First-principles data

crystal	symmetry	case	theory	result	experimental value
EuRhH<sub>3</sub>	Pm-3m, #221	-	PBEsol, fully quasi-harmonic	mean linear thermal expansion coefficient at 300 K (full QHA, PBEsol) 9.2 ppm/K	-
sodium lanthanum disulfide	I4<sub>1</sub>/amd, #141	-	r2SCAN+rVV10	ρ<sub>calc</sub> 3.73 g/cm³; energy relative to the most stable decomposition products -42 meV/atom; cohesive energy E<sub>c</sub> 5.01 eV/atom	-
Li<sub>3</sub>V<sub>2</sub>O<sub>5</sub>	P1, #1	-	r2SCAN+U	E<sub>form</sub> -2.5 eV/atom	-
NbI<sub>2</sub>Br<sub>2</sub>	Cm, #8	start: r²SCAN	G₀W₀@r2SCAN	minimum direct G0W0 band gap (r2SCAN starting point) 1.48 eV; E<sub>g</sub>,dir − E<sub>g</sub> (G0W0 on r2SCAN) 0.00 eV	-
chromic arsenate	I4<sub>1</sub>md, #109	-	PBE0	E<sub>form</sub> -1.7 eV/atom	CrAsO4 (phase not stated): formation enthalpy -1062.1 kJ/mol (298.15 K)
rock-salt LaN	Fm-3m	-	DFT-PBE	ρ<sub>calc</sub> 6.78 g/cm³; energy relative to the most stable decomposition products 12 meV/atom; cohesive energy E<sub>c</sub> 6.03 eV/atom; total DOS at the Fermi energy 0.04 per eV per atom	density 6.85 g/cm³ (cubic, theoretical (fully dense) density), cohesive energy 1205 kJ/mol (heats of formation)
Mn<sub>2</sub>TiO<sub>6</sub>	C2/m, #12	-	r2SCAN+U	V/N 10 A^3/atom	-
La<sub>2</sub>InS<sub>4</sub>Cl	Pbam, #55	-	r2SCAN+rVV10	ρ<sub>calc</sub> 5.15 g/cm³; energy relative to the most stable decomposition products 1 meV/atom; cohesive energy E<sub>c</sub> 5.14 eV/atom	-
HfCu<sub>2</sub>Zn	Fm-3m, #225	-	DFT-r2SCAN	E<sub>form</sub> -0.2 eV/atom	-
ferrous perrhenate	Pmn2<sub>1</sub>, #31	-	r2SCAN+U	ρ<sub>calc</sub> 4.70 g/cm³; energy relative to the most stable decomposition products 6 meV/atom	-
NaEuO<sub>2</sub>	I4<sub>1</sub>/amd, #141	-	the Hubbard-I limit (on PBEsol, with multiplets scaled to measurement)	valence of the f ion in the Hubbard-I limit 3; valence-band-to-f charge-transfer energy in the Hubbard-I approximation 3.2 eV	-
Ba2SbTe	P21/m	no spin	DFT-r2SCAN	theoretical band gap E<sub>g</sub> 0.2 eV	-
Pt3Ga7	Im-3m	-	DFT-PBE	magnetic moment 0.0 μ_B/atom	-
Y<sub>2</sub>Ti<sub>2</sub>O<sub>5</sub>Se<sub>2</sub>	I4/mmm, #139	-	DFT-HSE06	theoretical band gap E<sub>g</sub> 1.3 eV	-
NaHI<sub>2</sub>	R-3m, #166	-	DFT-PBE	modulus of rigidity 2.2 GPa; modulus of elasticity 6 GPa	-
CaMnCr2O6	Amm2	-	DFT-PBEsol	magnetic moment 0.3 μ_B/atom	-